Within r²SCAN, a (0001)-oriented Bi₄MgTe₇ surface (P3̄m1) is found to have a surface energy γ of 0.04 J/m².

Zn₃BeS₄ (I4̄2m) (temperature: 300) was studied in Boltzmann equation in r2SCAN+rVV10, where its average lattice thermal conductivity at 300 K (r2SCAN+rVV10) equals 19.43 W/mK, its 300 K lattice thermal conductivity (LTC) in the lowest-κ direction from r2SCAN Boltzmann transport calculations equals 19.28 W/mK, its r2SCAN Boltzmann-transport lattice thermal conductivity anisotropy (highest/lowest direction) at 300 K equals 1.02, its average phonon broadening relative to mode frequency at 300 K from the BTE with the r2SCAN functional equals 0.73 % and its proportion of κ_L due to wave-like phonon tunnelling at 300 K (Boltzmann equation, r2SCAN) equals 0.63 %.

Within r2SCAN's bands fitted to HSE06's (with spin-orbit coupling), CdGaSbS (Pmn2₁) (temperature: 600, bands: hse06, carriers: holes, doping: 19) is found to have an E_g used (HSE06+SOC) of 0.98 eV.

AgGaTe₂ (I4̄2d) was studied in r²SCAN, where its r2SCAN electron-phonon coupling constant λ at a doping of 0.1 holes per atom equals 0.33, its r2SCAN ω_ln for hole doping of 0.1 per atom equals 7.0 meV, its anisotropic T_c at a doping of 0.1 holes per atom (r2SCAN) equals 0.0 K and its superconducting critical temperature T_c at a hole concentration of 0.1 per atom in r2SCAN equals 0.0 K.

Within r2SCAN+rVV10, Pb5Sb8S17 (C2/c) is found to have a volume per atom of 25.7 Å³/atom. In experiments on it, the volume is 25.46 Å³/atom (diffraction).

ordered MgGeAs₁.₅P₀.₅ (C2) was studied in r2SCAN, without spin-orbit coupling, over all directions, where its effective mass of electrons equals 0.22 m₀.

Ba₄InBi₄ (P4̄3n) was studied in r²SCAN, where its formation energy from the elements equals -0.99 eV/atom.

NiAsO₃ (P1) was studied in r²SCAN, where its Debye velocity v_D equals 3.39 km s⁻¹, its max. P-wave velocity V_P over all directions equals 7.33 km s⁻¹, its minimum sound velocity over all directions equals 2.55 km s⁻¹, its characteristic acoustic impedance of the polycrystalline material equals 29.0 MRayl and its amorphous limit of the lattice thermal conductivity at 300 K from the Cahill model equals 1.10 W/mK.

Sr₂Ta₁₅O₃₂ (R3̄) was studied in r²SCAN, where its magnetic moment equals 0.00 μ_B/atom.

wolframite-type MgWO₄ (P2/c) was studied in r2SCANh, where its calculated smallest direct gap equals 4.77 eV, its density equals 6.95 g/cm^3 and its energy relative to the most stable decomposition products equals -101 meV atom⁻¹. When it is measured, the band gap is 4.06 eV (wolframite, monoclinic) and the density is 6.89 g/cm³.

Cu(BF₄)F (C2/c) was studied in r²SCAN, where its magnetic moment equals 0.00 μ_B/atom.

a (0001)-oriented 2H-CdI₂ surface was studied in r2SCAN+rVV10, where its ionization potential equals 6.61 eV.

ordered CuTe₀.₅S₀.₅ (P4̄m2) was studied in HSE06, where its magnetic moment equals 0.00 μ_B/atom.

BiNiO₃ (P1̄) was studied in r2SCAN+U, where its volume per atom equals 11.8 Å³/atom.

Within r²SCAN, Sc₃As₂Te (C2/m) is found to have a calculated VBM–CBM gap of 0.00 eV.

Cs₂Mg₃Te₄ (Ibam) was studied in r2SCAN+rVV10 with independent particles and HSE06's gap, where its Abbe value equals 13.7, its difference in optical absorption threshold between polarizations equals 0.06 eV, its electronic contribution to the relative permittivity at the independent-particle level equals 4.76, its photovoltaic efficiency limit for an absorber thickness of 500 nm equals 0.3 % and its absorption coefficient at 589 nm equals 0.00 per μm.

barium monoferrite (BaFe₂S₄) (I4/m) was studied in HSE06 with independent particles, at long wavelengths, where its static birefringence Δn (HSE06, IPA) equals 0.204 and its static refractive index (HSE06, independent-particle approximation) equals 2.51.

Within r2SCAN+U, SrCuF₄ (I4/mcm) is found to have a bulk modulus of 75 GPa.

RbAgZrS₃ (P2₁/m) was studied in r2SCAN+rVV10, where its density equals 4.35 g/cm^3, its energy relative to the most stable decomposition products equals -45 meV atom⁻¹ and its cohesive energy equals 4.59 eV/atom.

Within r2SCANh, ErCuSe₂ (P3m1) (remark: 4f levels left out) is found to have a calculated VBM–CBM gap of 2.01 eV.

CaBi₂O₄ (C2/m) was studied in HSE06+D3, where its magnetic moment equals 0.00 μ_B/atom.

Within an optimally tuned hybrid (PBE-based, with a spin-orbit correction), pyrochlore Ca₂Nb₂O₇ is found to have an offset of the lowest direct gap above the band gap, calculated with the optimally tuned hybrid of 0.00 eV.

Ba4In2Te2S5 (P4/mbm) was studied in r2SCAN+rVV10, where its formation energy from the elements equals -1.80 eV/atom.

Be2PbSiP4 (I-4) was studied in HSE06, where its calculated VBM–CBM gap equals 0.62 eV.